Computed values

Compound  Symmetry  Theory  Remark  Result  expt.
Zn2NBr  Pnma, #62  HSE06 hybrid DFT  -  calculated minimum direct band gap 3.40 eV; calculated band gap including spin-orbit coupling 3.37 eV  Zn2NBr (Pna21): band gap = 3.28 eV
RbHgI  P4/nmm  HSE06 hybrid DFT  -  calculated minimum direct band gap 2.75 eV; calculated band gap including spin-orbit coupling 1.76 eV; calculated direct gap E_g,dir with spin-orbit coupling included 2.68 eV  -
rubidium cobalt iridium sulfide (RbCoIrS3)  P21/m, #11  HSE06 hybrid DFT  -  calculated minimum direct band gap 2.16 eV; calculated band gap including spin-orbit coupling 2.13 eV  -
Nb3SBr6Cl  P3m1, #156  HSE06 hybrid DFT  -  calculated minimum direct band gap 1.61 eV; calculated band gap including spin-orbit coupling 1.61 eV  -
Li3PmTb2Se6  C2/m  HSE06 hybrid DFT  4f levels left out  calculated minimum direct band gap 2.83 eV  -
KFe(HSO4)(SO4)·2H2O  P1, #1  HSE06 hybrid DFT  -  calculated minimum direct band gap 4.29 eV  -
zinc molybdenum oxide (ZnMo2O4)  P1, #1  r2SCAN+U  -  calculated minimum direct band gap 2.52 eV  -
Sr2AgPtO6  P21/c  HSE06 hybrid DFT  -  calculated minimum direct band gap 0.35 eV  -
ordered Ga0.5Al0.5PS4  P222, #16  HSE06 hybrid DFT  -  calculated minimum direct band gap 3.82 eV; calculated band gap including spin-orbit coupling 3.71 eV  -
C13H18N2O6  P-1, #2  HSE06 hybrid DFT  -  calculated minimum direct band gap 4.05 eV; calculated band gap including spin-orbit coupling 4.05 eV  -
InZn2PN4  Pmn21, #31  HSE06 hybrid DFT  -  calculated minimum direct band gap 2.83 eV; calculated band gap including spin-orbit coupling 2.81 eV  -
radium vanadium sulfide (RaVS3)  Cmc21, #36  HSE06 hybrid DFT  -  calculated minimum direct band gap 1.98 eV; calculated band gap including spin-orbit coupling 1.95 eV  -
rhombohedral BiI3  R-3, #148  HSE06 hybrid DFT  -  calculated minimum direct band gap 3.09 eV; calculated band gap including spin-orbit coupling 1.80 eV; calculated direct gap E_g,dir with spin-orbit coupling included 1.88 eV  smallest direct gap = 1.96 eV (single crystal, spectroscopic ellipsometry), band gap = 1.67 eV
gallium vanadium fluoride (GaVF3)  Pm-3m, #221  HSE06 hybrid DFT  -  calculated minimum direct band gap 1.82 eV  -
gallium niobium fluoride (GaNb2F11)  Ibam, #72  HSE06 hybrid DFT  -  calculated minimum direct band gap 3.79 eV; calculated band gap including spin-orbit coupling 3.74 eV  -
ordered FrBr0.5Cl3.5  I4/mmm, #139  HSE06 hybrid DFT  -  calculated minimum direct band gap 2.90 eV; calculated band gap including spin-orbit coupling 2.84 eV; calculated direct gap E_g,dir with spin-orbit coupling included 2.84 eV  -
SrAl3CmO7  Cmm2, #35  r2SCAN meta-GGA  -  calculated minimum direct band gap 4.25 eV  -
lanthanum zinc titanium oxide (La2ZnTi3O10)  I-4m2, #119  HSE06 hybrid DFT  -  calculated minimum direct band gap 3.82 eV; calculated band gap including spin-orbit coupling 3.67 eV  -
C6H22N2O6P2  P21/c, #14  HSE06 hybrid DFT  -  calculated minimum direct band gap 8.27 eV; calculated band gap including spin-orbit coupling 8.24 eV  -
RbSrCO3F  P-6m2, #187  HSE06 hybrid DFT  -  calculated minimum direct band gap 5.96 eV; calculated band gap including spin-orbit coupling 5.96 eV  -
NaIF4  I4/mcm, #140  HSE06 hybrid DFT  -  calculated minimum direct band gap 4.30 eV; calculated band gap including spin-orbit coupling 4.17 eV; calculated direct gap E_g,dir with spin-orbit coupling included 4.17 eV  -
Ag2S  Ama2  HSE06 hybrid DFT  -  calculated minimum direct band gap 1.49 eV; calculated band gap including spin-orbit coupling 1.42 eV  Ag2S (α, P21/c): band gap = 0.9 eV (bulk, approximate value)
AgYSeS  P21, #4  HSE06 hybrid DFT  -  calculated minimum direct band gap 1.94 eV; calculated band gap including spin-orbit coupling 1.93 eV  -
francium rubidium manganese oxide (Fr2RbMnO4)  Imm2, #44  r2SCAN+U  -  calculated minimum direct band gap 2.36 eV; calculated band gap including spin-orbit coupling 2.32 eV  -
C13H17FO3S  P21, #4  HSE06 hybrid DFT  -  calculated minimum direct band gap 5.20 eV; calculated band gap including spin-orbit coupling 5.08 eV  -
Zn5Al2S8  I-4m2  HSE06 hybrid DFT  -  calculated minimum direct band gap 3.55 eV; calculated band gap including spin-orbit coupling 3.54 eV  -
strontium cerium copper sulfide (Sr2CeCu2S5)  C2/m, #12  HSE06 hybrid DFT  -  calculated minimum direct band gap 1.55 eV; calculated band gap including spin-orbit coupling 1.21 eV; calculated direct gap E_g,dir with spin-orbit coupling included 1.47 eV  -
Li6NClF2  C2/m, #12  HSE06 hybrid DFT  -  calculated minimum direct band gap 3.05 eV; calculated band gap including spin-orbit coupling 3.04 eV  -
silver zinc iridium fluoride (AgZnIrF6)  P-31c, #163  HSE06 hybrid DFT  -  calculated minimum direct band gap 3.56 eV; calculated band gap including spin-orbit coupling 3.22 eV; calculated direct gap E_g,dir with spin-orbit coupling included 3.22 eV  -
Li13P4N10Cl3  Fm-3m, #225  HSE06 hybrid DFT  -  calculated minimum direct band gap 5.30 eV; calculated band gap including spin-orbit coupling 5.06 eV  -
lithium cerium yttrium fluoride (Li2CeYF8)  I-4, #82  r2SCAN+U  -  calculated minimum direct band gap 2.08 eV  -
AgGeTeO6  C2/c  HSE06 hybrid DFT  -  calculated minimum direct band gap 2.11 eV; calculated band gap including spin-orbit coupling 2.07 eV  -